Computed values

Task: estimate the DFT (r2SCAN) result for the (102) surface of TiWRe in P4mm.
Answer: surface energy 3.32 J/m^2

Task: estimate the DD-r2SCANH result for Na5Nd4Si4O16F in I-4 (remark: 4f levels left out).
Answer: Eg^dir − Eg (DD-r2SCANH) 0.03 eV

Q: What does DFT (r2SCAN) give for TaWMo in Fmm2?
A: The density is 15.55 g/cm³, the E_hull (compound itself excluded from the hull) is 83 meV per atom, the atomization energy per atom is 7.26 eV per atom and the electronic DOS g(EF) is 0.45 per eV per atom.

Q: What does hybrid DFT (HSE06) give for Mg2GaPN4 in Pmn2_1?
A: The magnetic moment per atom is 0.00 Bohr magnetons per atom.

Task: estimate the hybrid DFT (HSE06) result for chalcopyrite CdGeP2 in I-42d.
Answer: V/N 22.5 A^3/atom
Measurements on CdGeP2 (I-42d) find a volume of 22.15 Å³/atom (diffraction).

Q: What does r2SCAN+rVV10 give for the (101) surface of Ba2ThSe4 in Pbam?
A: The surface energy is 0.67 J/m^2.

Task: estimate the DFT (r2SCAN) result for Sr2Sb2O7 in Imma.
Answer: electron density-of-states effective mass 0.34 m_e, hole density-of-states effective mass 3.48 m_e, minimum energy separation to the next conduction band for states near the CBM 3.10 eV, electron effective mass in the lightest direction 0.32 m_e, m*e along the heaviest axis 0.36 m_e and magnitude of the exchange splitting of the conduction band edge 0.00 eV

Q: What does r2SCAN+U give for lepidocrocite (FeO2H) in Cmcm?
A: The heat of formation is -1.43 eV per atom.
As measured, it has a formation enthalpy of -549.6 kJ/mol (powder, 298.15 K, acid-solution calorimetry).

Q: What does hybrid DFT (HSE06) give for Be5Te3Se2 in I-4m2?
A: The calculated direct gap Eg^dir is 2.68 eV.

Q: What does DFT (r2SCAN) give for Ga2ZrO5 in Pnma?
A: The V/N is 10.8 A^3/atom.

Q: What does r2SCAN+rVV10 give for HoRh3Ge7 in R-3c?
A: The V/N is 16.5 A^3/atom.

Task: estimate the DD-RSH-CAM with spin-orbit coupling result for PbGeO3 in R-3.
Answer: calculated band gap 4.91 eV
In experiments on PbGeO3 (phase not stated), the optical gap is 3.94 eV (powder, nanostructure, flower-like microstructures of nanorods 100-300 nm wide, optical absorption edge).

Q: What does hybrid DFT (HSE06) give for Be2SiO4 in R-3?
A: The calculated direct gap Eg^dir is 7.95 eV.
In the lab, it shows a band gap of 8.5 eV (single crystal, 300 K, estimate from VUV reflection and luminescence excitation spectra).

Task: estimate the DD-RSH-CAM with spin-orbit coupling result for wurtzite-stannite Cu2CdSiS4.
Answer: calculated band gap 3.00 eV
Experimentally, it has a band gap of 2.45 eV (wurtz-stannite, 300 K, indirect).

Q: What does DD-RSH-CAM with spin-orbit coupling give for Cu2ZnSiTe4 in I-4?
A: The calculated bandgap difference (lowest direct − fundamental, DD-RSH-CAM) is 0.22 eV.

Q: What does DFT (r2SCAN) give for the (100) surface of Li2Ca6Zn in Fmmm?
A: The workfunction is 2.90 eV.

Q: What does G0W0@r2SCAN give for LaLuPt in P4/nmm?
A: The hot-electron lifetime at 2 eV (G0W0) is 7.3 fs, the G0W0 electron inelastic mean free path at 2 eV is 0.6 nm, the G0W0 electron inelastic mean free path at 5 eV is 0.3 nm, the G0W0 hole lifetime at 2 eV is 2.0 fs and the G0W0 hole inelastic mean free path at 2 eV is 0.79 nm.

Task: estimate the DFT (r2SCAN) result for Cu2CdSn3S8 in R-3m (no spin).
Answer: heat of formation -0.53 eV per atom

Task: estimate the DFT (r2SCAN) result for Fe3Co3Ga2B in P-62m.
Answer: modulus of elasticity in shear 80 GPa and E-modulus 208 GPa

Task: estimate the r2SCAN+U with the gap of HSE06, with independent particles result for Fe2GeO4 in Fd-3m.
Answer: thin-film extinction coefficient (k) at λ = 365 nm 0.07 and thin-film refractive index (n) at λ = 365 nm 2.27

Q: What does DFT (r2SCAN) give for B19 AuCd in Pmma?
A: The V/N is 18.8 A^3/atom.
In the lab, it shows a volume of 18.27 Å³/atom (diffraction).

Task: estimate the r2SCAN+rVV10 result for LuAl3C3 in P63/mmc.
Answer: V/N 12.0 A^3/atom

Task: estimate the DFT (r2SCAN) result for TbScGe in I4/mmm.
Answer: K0 76 GPa

Task: estimate the a fit to the RPA's screening (on r2SCAN's bands) result for CuBeGaSe3 in Cc.
Answer: inverse screening length 1.24 Å⁻¹

Q: What does PBE0 give for spinel CdFe2O4?
A: The magnetic moment per atom is 0.00 Bohr magnetons per atom.

Task: estimate the DFT (r2SCAN) result for the (021) surface of BaMg5Ga3 in Cmcm.
Answer: surface energy 0.78 J/m^2

Q: What does hybrid DFT (HSE06) give for fluorite CdF2 in Fm-3m?
A: The calculated direct gap Eg^dir is 5.80 eV and the bandgap calculated with spin–orbit coupling (SOC) is 5.20 eV.
As measured, CdF2 (Fm-3m) has a smallest direct gap of 8.7 eV and a band gap of 7.8 eV (an indirect gap, at an unstated temperature).

Q: What does Boltzmann equation in r2SCAN+rVV10 give for Cd3Te2S in Cmc2_1 (temperature: 300)?
A: The mean phonon thermal conductivity κph at 300 K calculated using r2SCAN with van der Waals corrections is 2.91 W/(m·K), the lattice thermal conductivity along the least conductive direction at 300 K (BTE, r2SCAN) is 2.81 W/(m·K), the ratio of largest to smallest principal lattice thermal conductivity at 300 K from the phonon Boltzmann equation at the r²SCAN level is 1.09, the mean relative phonon linewidth at 300 K (BTE, r2SCAN) is 2.37 % and the off-diagonal fraction κOD/κL at 300 K (BTE, r2SCAN) is 3.17 %.

Task: estimate the DFT (r2SCAN) result for the (110) surface of CuBS2 in I-42d.
Answer: VBM depth below vacuum 5.54 eV

Task: estimate the DFT (r2SCAN) result for Li2SrZn2Si2 in R-3m.
Answer: highest zone-centre vibrational wavenumber excluding the longitudinal-optical (LO) shift 360 cm-1, lowest optical phonon frequency 81 cm-1 and frequency of Sr vibrating in phase with its periodic images 102.7 cm-1

Q: What does DFT (r2SCAN) give for La3MgO in Pm-3m?
A: The modulus of elasticity in shear is 34 GPa and the E-modulus is 86 GPa.

Q: What does DFT (r2SCAN) give for Gd2GeO5 in P2_1/c (remark: without scattering by spins)?
A: The κL along a at 300 K (BTE, r2SCAN) is 1.72 W/(m·K), the lattice thermal conductivity along the b axis at 300 K (BTE, r2SCAN) is 2.40 W/(m·K), the lattice thermal conductivity along the c axis at 300 K (BTE, r2SCAN) is 2.47 W/(m·K), the κL (avg., isotopically pure, 300 K, r2SCAN-BTE) is 2.14 W/(m·K) and the r2SCAN-BTE phonon thermal conductivity at 300 K, maximised over all directions is 2.54 W/(m·K).